DFT results

Formula; Space group; System; Theory; Remark; Result; observed
TlNiAlF6; P312, no. 149; +3.6% biaxial strain in the (0001) plane; HSE06 hybrid DFT; -; average volume per atom 16 A^3/atom; -
defect chalcopyrite mercury gallium telluride; -; -; PBEsol+D3(BJ); -; average volume per atom 30 A^3/atom; -
Y2Pt4ZnIn3; P-4m2; -; r2SCAN meta-GGA; -; enthalpy of formation -0.8 eV/atom; -
C10H6O6; C2/c, no. 15; at 1 GPa; r²SCAN+D4; -; computed band gap 2.4 eV; -
Sc4BSb2; I4/mmm; -; optB88-vdW; -; density of states within about 0.2 eV of the Fermi energy 0.699 states/eV per atom; -
NbOBr3; Aem2; on the lattice of VOBr3; rev-vdW-DF2; -; computed band gap 1.4 eV; -
Hg2Mg2S3Te; Cm; -; PBEsol+D3; doubtful: it includes the strain energy of another functional's geometry; enthalpy of formation -0.7 eV/atom; -
Mg2Hg2S3Se; R3m, no. 160; -; GGA-PBEsol; -; average volume per atom 25 A^3/atom; -
GaAl4As2Sb3; I-4m2; -1% biaxial strain in the (001) plane; r²SCAN+D4; -; average volume per atom 26 A^3/atom; -
TiNiCo2; P4/mmm, no. 123; -; RPA@PBEsol; doubtful: it includes the strain energy of another functional's geometry; enthalpy of formation -0.2 eV/atom; -
thallium lead iodide; Cmcm, no. 63; +3.6% biaxial strain in the (001) plane; GGA-PBEsol; -; computed minimum vertical band gap 1.878 eV; unstrained TlPbI3 (Cmcm): band gap = 2.25 eV (single crystal)
MgCdZn2TeSe3; Pm, no. 6; -; r²SCAN50; -; computed minimum vertical band gap 3.747 eV; -
Ca5Bi2O2; P4/mmm; +3.6% biaxial strain in the (001) plane, other dimensions held; G0W0+BSE; -; median photon energy of the optical transitions 4.345 eV; -
Heusler FeCo2Ge; Fm-3m; -1% biaxial strain in the (110) plane; GGA-PBEsol; -; net magnetic moment μ 1.4 μ_B/atom; unstrained FeCo2Ge (full-Heusler, Fm-3m): saturation moment per atom = 1.425 μB
MnBi2O6; P-31m, no. 162; -; r2SCAN meta-GGA; not the ground state; "mass per unit volume 8.375 g/cm^3; lattice parameter a 5.477 Å; length of lattice vector c 4.342 Å; mean distance between the bismuth site and the 6 closest atoms 2.233 Å"; -
C2H6N10O2; P-1, no. 2; at 4.5 GPa; evGW0@r²SCAN; -; computed band gap 5.7 eV; -
BaSi7P10; P1, no. 1; +1.6% biaxial strain in the (001) plane; LMBJ; -; computed band gap 1.3 eV; -
Al4InP2Sb3; Imm2; +1.5% uniaxial strain along [001]; GGA-PBEsol; -; average volume per atom 27 A^3/atom; -
Au5In; P4/mmm, no. 123; -; rMS-RPBEl; -; enthalpy of formation -0.1 eV/atom; -
YMgAsO; P4/nmm; -; GGA-PBEsol; -; enthalpy of formation -2.0 eV/atom; -
SrZnGa2; Cmcm; -; GGA-PBEsol; -; average volume per atom 21 A^3/atom; -
RhTeCl; C2/m, no. 12; +1.2% shear strain between [001] and [010]; rev-vdW-DF2; doubtful; effective mass of electrons 0.43 m₀; -
YGeNO2; I212121, no. 24; -; HSE06 hybrid DFT; -; enthalpy of formation -1.9 eV/atom; -
MgSn4Se5; I4/m, no. 87; -; MACE-MPA-0 (machine-learned potential); -; bulk modulus 40 GPa; -
SrCd2Au2Al2; R-3m, no. 166; -; PET-OMat-S (machine-learned potential); -; softest optical mode frequency at q = 0 (negative if unstable) 43.12 cm⁻¹; -
CrRhPd6; P4/mmm, no. 123; -3% biaxial strain in the (110) plane; r2SCAN meta-GGA; doubtful; out-of-plane strain normal to (110) 4.134 %; -
GaBr2I; C2/m, no. 12; on the lattice of ScBr2I; HSE06+D3; -; bulk modulus 9 GPa; -
ordered Ga0.5In0.5S; R-3m, no. 166; -; PET-MAD-S 1.6 (machine-learned potential); -; "Voigt–Reuss–Hill shear modulus 24.79 GPa; VRH Young's modulus 64.82 GPa; single-crystal elastic constant C11 96.79 GPa; single-crystal elastic constant C12 40.34 GPa; single-crystal elastic constant C13 35.12 GPa; single-crystal elastic constant C33 90.50 GPa"; -
CCl3F3Si; C2/m, no. 12; at 6 GPa; r²SCAN+D3(BJ); -; softest optical mode frequency at q = 0 (negative if unstable) -30.91 cm⁻¹; -
lanthanum bromide; R-3, no. 148; on the lattice of YBr3; r²SCAN+D3(BJ); -; "single-crystal elastic constant C13 9.15 GPa; single-crystal elastic constant C33 24.47 GPa; single-crystal elastic constant C44 5.94 GPa; Poisson's ratio (Voigt–Reuss–Hill average) 0.376"; -
Hf3NbO8; P-4m2; -1.5% biaxial strain in the (001) plane; rev-vdW-DF2; -; average volume per atom 11 A^3/atom; -
neptunium; P4/nmm, no. 129; +1% biaxial strain in the (001) plane; HSE06 hybrid DFT; -; average volume per atom 18 A^3/atom; unstrained Np (Pnma): volume = 19.22 Å³/atom (diffraction)